HSE06@PBE gives SnMoO$_5$ (space group P2$_1$/m) a calculated band gap of 4.09 eV. LDA predicts that the (11$\bar{2}$0) face of TiCrSe$_2$ (space group P$\bar{3}$m1) (thickness t = 5.4 Å) has a calculated band gap of 0.00 eV. PBE gives a sheet of alpha-GeSe (space group Pnma) (1 layer) a calculated band gap of 1.11 eV. In experiments on GeSe (Pnma), the band gap is 1.26 eV (nanostructure, 4 layers, diffuse reflectance). PBE+D3(BJ) gives a free-standing 2D crystal of W$_2$MoS$_5$Se (space group Cm) (layer count 1) a calculated band gap of 1.79 eV.